First-principles data

compound, space group, system, observed, functional, result
nitratine (NaNO3), R-3c, -, volume = 12.50 Å³/atom (diffraction), PET-OMAD-S+D3(BJ) (machine-learned potential), volume 12.1 Å³ per atom
ZrHfO4, P2/c, -, -, GGA-PBE, CBM effective mass 0.64 m_e
TiW2NbC4, Pmm2, at 15 GPa, -, GGA-PBEsol, density of states within about 0.2 eV of the Fermi energy 0.655 states/eV per atom
Mg1 P2 Sn1, I-42d, -, -, GGA-PBEsol, minimum optical phonon frequency ω_min at the Γ point (imaginary modes negative) 80.41 cm^-1